DFT results

1. cubic Ir₆Al₂B (Fm3̄m, cubic): HSE06 hybrid DFT DOS near E_F (about ±0.2 eV) 0.341 states/eV per atom
2. zinc-blende CdS, [001] axis strained uniaxially by +2%: GGA-PBEsol cell volume per atom 24.8 Å³/atom; vs experimental value: unstrained CdS (F-43m): volume = 24.81 Å³/atom (diffraction)
3. Sr2IrSnN2 (Pmmm): GGA-PBEsol longitudinal acoustic velocity (polycrystalline average) 4.507 km/s, transverse wave speed c_T in a polycrystalline solid 2.538 km/s, Debye temperature (elastic) 314.3 K
4. monoclinic Sr₂Sb₂O₂S₃ (C2/m, monoclinic): RS-DDH calculated bandgap 1.73 eV; vs experimental value: Sr2Sb2O2S3 (P21/c): band gap = 2.44 eV (powder, diffuse reflectance)